First-principles data

evGW0 from r2SCAN predicts that Li4GeSiO6 (Pmn2_1, orthorhombic) has an evGW0 direct band gap of 8.51 eV.
evGW0 from r2SCAN predicts that Ba2GaTaO6 (Fm-3m, cubic) has an evGW0 direct band gap of 6.22 eV.
evGW0 from r2SCAN predicts that MgSnP2 (Pna2_1, orthorhombic) has an evGW0 direct band gap of 2.51 eV.
evGW0 from r2SCAN predicts that InAlO3 (R-3, rhombohedral) has an evGW0 direct band gap of 5.53 eV.
When SrGeO3 (Pm-3m) is measured, the smallest direct gap is 3.5 eV (cubic perovskite). evGW0 from r2SCAN predicts that SrGeO3 (Pm-3m, cubic) has an evGW0 direct band gap of 3.57 eV.
evGW0 from r2SCAN gives Na2Se (P6_3/mmc, hexagonal) an evGW0 direct band gap of 4.06 eV.
evGW0 from r2SCAN predicts that La4Zn3O4TeSe2S2 (I-4m2, tetragonal) has an evGW0 direct band gap of 3.04 eV.
evGW0 from r2SCAN gives alluaudite-type Na3In2(PO4)3 an evGW0 direct band gap of 7.16 eV.
evGW0 from r2SCAN gives Ba2AlTaO6 (Fm-3m) an evGW0 direct band gap of 5.99 eV.
evGW0 from r2SCAN gives Be2GeSiN4 (Pmc2_1, orthorhombic) an evGW0 direct band gap of 6.25 eV.
evGW0 from r2SCAN predicts that Sr2SeS (R-3m, rhombohedral) has an evGW0 direct band gap of 4.90 eV.
evGW0 from r2SCAN gives SnMo2O8 (P-3m1) an evGW0 direct band gap of 6.52 eV.
evGW0 from r2SCAN predicts that SrCaHf2O6 (P4_2mc, tetragonal) has an evGW0 direct band gap of 6.91 eV.
evGW0 from r2SCAN gives Na2GeO3 (Cmc2_1, orthorhombic) an evGW0 direct band gap of 6.99 eV.
evGW0 from r2SCAN predicts that Ba2GaNbO6 (Fm-3m) has an evGW0 direct band gap of 5.38 eV.
evGW0 from r2SCAN gives Na2W2O7 (Cmce, orthorhombic) an evGW0 direct band gap of 6.75 eV.
evGW0 from r2SCAN gives LiAlTe2 (I-42d, tetragonal) an evGW0 direct band gap of 3.87 eV.
Experiment gives MgGeP2 (sphalerite, F-43m) a band gap of 2.0 eV. evGW0 from r2SCAN predicts that chalcopyrite MgGeP2 has an evGW0 direct band gap of 2.40 eV.
evGW0 from r2SCAN predicts that BeAl2GeN4 (I-42m, tetragonal) has an evGW0 direct band gap of 5.36 eV.
evGW0 from r2SCAN predicts that WMoTe4 (Pm, monoclinic) has an evGW0 direct band gap of 1.31 eV.
evGW0 from r2SCAN gives Cs10ICl9 (P4/mmm, tetragonal) an evGW0 direct band gap of 6.71 eV.
When YVO4 (I41/amd) is measured, the band gap is 3.7 eV (phosphor host, Eu activated). evGW0 from r2SCAN gives zircon-type YVO4 an evGW0 direct band gap of 5.70 eV.
evGW0 from r2SCAN gives Ba2GaSbO6 (Fm-3m, cubic) an evGW0 direct band gap of 2.78 eV.
As measured, MgGeO3 (Pbca) has an optical gap of 5.68 eV (polycrystal, 295 K, diffuse reflectance). evGW0 from r2SCAN gives ilmenite-type MgGeO3 (R-3, rhombohedral) an evGW0 direct band gap of 7.44 eV.